Calculated properties

Measurements on NiSi (Pnma) find a formation enthalpy of -89.6 kJ/mol (298 K).
Q: What does MACE-MPA-0 (machine-learned potential) give for MnP-type NiSi (space group Pnma)?
A: The formation energy is -0.51 eV/atom.

Task: estimate the rVV10 result for ordered Hf0.5Ti0.5S0.5Se1.5 (space group C2/m).
Answer: formation energy -1.26 eV/atom

Task: estimate the DFT-HSE06 result for Ta2W (space group I4/mmm) (remark: doubtful: it includes the strain energy of another functional's geometry).
Answer: formation energy -0.08 eV/atom

Task: estimate the DFT-PBEsol result for TiCuAgF8 (space group P3m1) (remark: doubtful).
Answer: formation energy -2.13 eV/atom

Task: estimate the r2SCAN+D3(BJ) result for MoSSe (space group Pmma).
Answer: formation energy -0.90 eV/atom

Task: estimate the PET-MAD-S 1.6 (machine-learned potential) result for CaLa4Te5 (space group I4/mmm).
Answer: formation energy -1.85 eV/atom

Task: estimate the DFT-PBEsol result for InB4N4P (space group R3m).
Answer: formation energy -0.25 eV/atom

As measured, CsPbI3 (Pnma) has a formation enthalpy of -538.9 kJ/mol (solution calorimetry in DMSO).
Task: estimate the rSCAN result for CsPbI3 (space group Cmcm) (remark: doubtful: it includes the strain energy of another functional's geometry).
Answer: formation energy -1.31 eV/atom